* IrSnS4 (space group C2/m), sheet, 1 layer: HSE06+D3(BJ) calculated band gap 0.00 eV
* post-perovskite MgGeO3 (space group Cmcm), Nb substituting for Mg, 1 in 6: DD-r2SCANH (remark: doubtful: the moment doesn't fit the electron count, so bands are partly filled on this k-mesh) calculated widest gap near the Fermi level 3.179 eV, calculated gap between filled and empty levels 0.000 eV, net spin moment of the cell 1.498 μB, largest spin moment on one atom 1.483 μB [experimental value: undoped MgGeO3 (Pbca): optical gap 5.68 eV (polycrystal, 295 K, diffuse reflectance)]
* CaLaZnIn, film, in (110) orientation,, thickness ≈ 8 Å, Eu substituted for the outermost Ca: r²SCAN work function 3.28 eV
* Ca2MgZn4Al3 (space group P-4m2), Zn_Al (q = 0) center (5-fold site), periodic cell with 30 atoms: r²SCAN mean outward shift of the defect site's first shell of neighbours -0.044 Å, largest shift of a host atom 0.062 Å
* KVCl6 (space group F-43m), (110) surface, 17.0 Å film: r²SCAN ionization potential 7.54 eV
* Y2PtAs2 (space group P63mc): GGA-PBEsol formation energy -1.36 eV per atom
* Y6BiP2Te3 (space group P-1): MGGAC density of states within about 0.4 eV of the Fermi level 0.319 states/eV per atom
* CdInSbS (space group R3m): GGA-PBEsol volume 29.8 Å³ per atom
* Li2AgVS3Se (space group Cm): GGA-PBEsol (remark: doubtful) hole mass (harmonic mean over directions) 1.318 m_e
* Co4Zn (space group I4/m): GGA-PBEsol (remark: without LO-TO splitting) highest zone-center phonon frequency 273 cm⁻¹
* K2OsBr6(001) surface (space group C2/m), 5.9 Å thin film: PET-OMat-S (machine-learned potential) surface energy 0.04 J/m²
* Ge8SSe5Te2 (space group Pm), Bi_Te center (site 2 of 2), substituted fraction x = 1/4: BEEF-vdW substitution energy 1.46 eV
* β-LiAlH4: GGA-PBEsol formation energy -0.16 eV per atom [experimental value: LiAlH4 (P21/c): formation enthalpy -119 kJ/mol]
* Zr4CoGa (space group P4/mcc), (101) surface, 8.3 Å film: vdW-DF3-opt1 work function 3.80 eV
* ZrAuCu(11-20) surface (space group P-6m2), 6.7 Å thin film: r²SCAN mean distance to the nearest neighbour 2.673 Å, distance between the film's outermost nuclei 4.663 Å, shortest distance between two atoms 2.577 Å
* Hf2NiGeSi(010) surface (space group C2/m), 7.7 Å thin film: r²SCAN surface energy 2.38 J/m²